We ran DFT (PBEsol) on hexagonal La$_2$O$_3$(0001) (space group #164) (18.1 Å thin film) and found that its surface energy is 0.77 J/m2. We ran DFT-LDA on the (11-20) surface of Hf2Zr2C3N (space group R-3m) (8.2 Å film) and found that its density of states within about 0.2 eV of the Fermi level is 0.282 states/eV per atom. We ran hybrid DFT (HSE06) on GaInAsSb(11$\bar{2}$0) (space group #156) (4.4 Å thin film) and found that its ionization energy is 5.63 eV. When TaNbW2Se8 (space group Pmm2) is calculated with rev-vdW-DF2, the density of states within about 0.4 eV of the Fermi level is 0.385 states/eV per atom. We ran DFT (PBE) on YSc$_2$AlN$_4$(010) (space group #12) (4.8 Å thin film) and found that its calculated smallest direct gap is 0.553 eV. When Pt$_2$GeSi(010) (space group #26) (6.0 Å thin film) is calculated with DFT (PBE) (remark: doubtful: it includes the strain energy of another functional's geometry), the surface energy is 1.70 J/m2. We ran DFT (PBE) on Sn$_2$GeSeTe$_2$(11$\bar{2}$0) (space group #156) (8.7 Å thin film) and found that its mean distance to the nearest neighbour is 2.803 Å, its distance between the film's outermost nuclei is 6.792 Å and its shortest distance between two atoms is 2.611 Å. When TiSiO$_4$(010) (space group #65) (12.7 Å thin film) is calculated with DFT (PBEsol), the electron affinity is 6.58 eV. We ran PET-OMat-S (machine-learned potential) on CoCuAl (space group #216) (remark: without LO-TO splitting) and found that its top optical phonon is 299 cm-1. We ran DFT (PBE) on Se on the As site (site 2 of 2) in Nb$_4$As$_3$P (space group #5) (1 in every 12 substituted) and found that its substitution energy is -0.01 eV. When S on the C site in Zr$_2$AlC MAX phase (1 in every 8 substituted) is calculated with DFT (r2SCAN), the density of states within about 0.4 eV of the Fermi level is 0.370 states/eV per atom. When a 2D sheet of Td-WTe$_2$ (3-layer stack) is calculated with DFT (PBEsol), the density of states within about 0.2 eV of the Fermi level is 0.215 states/eV per atom. We ran DFT (PBE) on a neutral La antisite on the Al site in La$_2$CrAlO$_6$ (space group #148) (40 atoms/cell) and found that its net spin moment of the cell is 12 μB and its largest spin moment on one atom is 2.186 μB. When Fe$_3$Rh$_3$Si$_2$Ge (space group #174) is calculated with SevenNet-l3i5 (machine-learned potential), the bulk modulus is 153 GPa. When the neutral S self-interstitial in WMoS$_4$ (space group #187) (-3% biaxial (0001) strain, 24-atom supercell, elemental reference states) is calculated with PBE+D3(BJ), the defect formation energy is 3.20 eV. We ran DFT (PBEsol) on the (11-20) surface of In2AlAsSb2 (space group P3m1) (4.4 Å film) and found that its ionization energy is 5.09 eV. We ran DFT (r2SCAN) on Na8Se3S (space group Pm-3m) (remark: doubtful: it includes the strain energy of another functional's geometry) and found that its energy of formation is -1.26 eV/atom. When Ga on the Sn site in SnGe (space group #166) (1 in every 14 substituted) is calculated with BLYP, the density of states within about 0.4 eV of the Fermi level is 0.211 states/eV per atom. We ran DFT (PBEsol) on Hf3CN2 (space group P6322) and found that its bulk modulus is 271 GPa. When the (110) surface of fcc Ir (space group Fm-3m) (4.1 Å film) is calculated with DFT (PBEsol), the work function is 4.89 eV. In experiments on it, the work function is 5.42 eV (single crystal, (110) face, recommended value from a review of measurements). When MgCdZn$_2$Te$_4$ (space group #8) is calculated with SevenNet-l3i5 (machine-learned potential), the lowest optical phonon at the zone centre (negative if imaginary) is 32.17 cm⁻¹. When the Ge3SSeTe(11-20) surface (space group P3m1) (9.9 Å film) is calculated with DFT (PBE) (remark: doubtful: it includes the strain energy of another functional's geometry), the surface energy is 0.22 J/m2. We ran HSE06@PBE on diamond cubic Si(110) (space group #227) (H-capped slab of thickness 11.5 Å) and found that its ionization energy is 5.03 eV. When a 2D sheet of Ga$_2$PBr is calculated with DFT (PBEsol), the energy of formation is -0.35 eV/atom. When the (100) surface of N-melilite (Y$_2$Si$_3$N$_4$O$_3$) (7.6 Å thin film) is calculated with DFT (PBEsol), the mean distance to the nearest neighbour is 1.732 Å, the distance between the film's outermost nuclei is 6.392 Å and the shortest distance between two atoms is 1.583 Å. We ran DFT (PBEsol) on SrAg$_2$As$_2$ (space group #129) and found that its lattice constant a is 4.383 Å, its lattice constant c is 11.20 Å, its density is 6.996 g/cm³, its mean distance to the nearest neighbour is 2.744 Å and its shortest distance between two atoms is 2.533 Å. We ran DFT (r2SCAN) on Al$_2$AsSb(11$\bar{2}$0) (space group #160) (6.3 Å thin film) and found that its ionization energy is 5.33 eV. We ran DFT (PBEsol) on CrTi$_3$ZrN$_5$ (space group #107) and found that its density of states within about 0.2 eV of the Fermi level is 0.366 states/eV per atom, its spin polarisation near the Fermi level is -11.54 % and its largest spin moment on one atom is 1.992 μB. When K$_8$SnPbI$_{12}$ (space group #10) is calculated with LAK (remark: doubtful: it includes the strain energy of another functional's geometry), the energy of mixing from K4PbI6 and K4SnI6 in the Pbam structure is 0.135 meV/atom. When a neutral S antisite on the Zr site in a sheet of ZrS$_2$ (36 atoms/cell) is calculated with DFT (r2SCAN) (remark: doubtful), the ionization energy is 6.65 eV. When a neutral Ti vacancy in HfZrTiN3 (space group P3m1) (24-atom cell) is calculated with DFT (PBEsol), the density of states within about 0.4 eV of the Fermi level is 0.299 states/eV per atom. We ran DFT (PBE) on TeSe(100) (space group #5) (5.6 Å thin film) (remark: doubtful: it includes the strain energy of another functional's geometry) and found that its surface energy is 0.30 J/m2.